AlCu<sub>11</sub> (No. 12) | r²SCAN | volume 11.7 Å³/atom
In<sub>3</sub>Se<sub>3</sub>S (No. 166) | PBEsol | volume 26.3 Å³/atom
Ti8Fe6IrPt (I4/mmm), -2% biaxial strain in the (110) plane | PET-MAD-S 1.6 (machine-learned potential) (remark: doubtful: the cell isn't fully relaxed) | volume 13.1 Å³/atom
LiSc<sub>2</sub>BiO<sub>6</sub> (No. 146), R3-ordered, unlike-pair fraction 12% | r2SCAN+D3(BJ) | volume 12.1 Å³/atom
Sc3S2 (R-3m), -4.5% biaxial strain in the (10-10) plane | PET-OMAD-S (machine-learned potential) | volume 17.9 Å³/atom
nickel monophosphide (NiP) (No. 63) | r²SCAN | volume 12.3 Å³/atom; vs measured: NiP (Pbca): volume = 12.72 Å³/atom (diffraction)
IrRh2Pt12 (I4/m), at 20 GPa | PBEsol | volume 13.9 Å³/atom
ordered Sn<sub>2.5</sub>Si<sub>0.5</sub>Pb<sub>2</sub> (No. 8) | SevenNet-0 (machine-learned potential) | volume 37.7 Å³/atom
K<sub>2</sub>TeCl<sub>4</sub>I<sub>2</sub> (No. 139) | PBEsol | volume 33.2 Å³/atom
MgAlInSiO<sub>6</sub> (No. 146) | BEEF-vdW | volume 10.0 Å³/atom
triclinic C4H10Br2AuN10 (P-1) | rVV10 | volume 11.6 Å³/atom
D019 WIr<sub>3</sub>, (11-20)-plane biaxial strain: +1.6% | MACE-MPA-0 (machine-learned potential) | volume 15.0 Å³/atom; vs measured: unstrained WIr3 (P63/mmc): volume = 14.35 Å³/atom (diffraction)
B2 NiTi (Pm-3m), at 16 GPa | MEAM (force field) | volume 12.2 Å³/atom; vs measured: NiTi (P21/m) at ambient pressure: volume = 13.68 Å³/atom (diffraction)
Ti<sub>2</sub>Ge<sub>3</sub> (No. 12) | PBEsol | volume 15.8 Å³/atom
Mn<sub>5</sub>Fe<sub>6</sub>Si (No. 71) | PBEsol | volume 10.6 Å³/atom
YCo2Mg3 (P6/mmm) | r²SCAN | volume 19.3 Å³/atom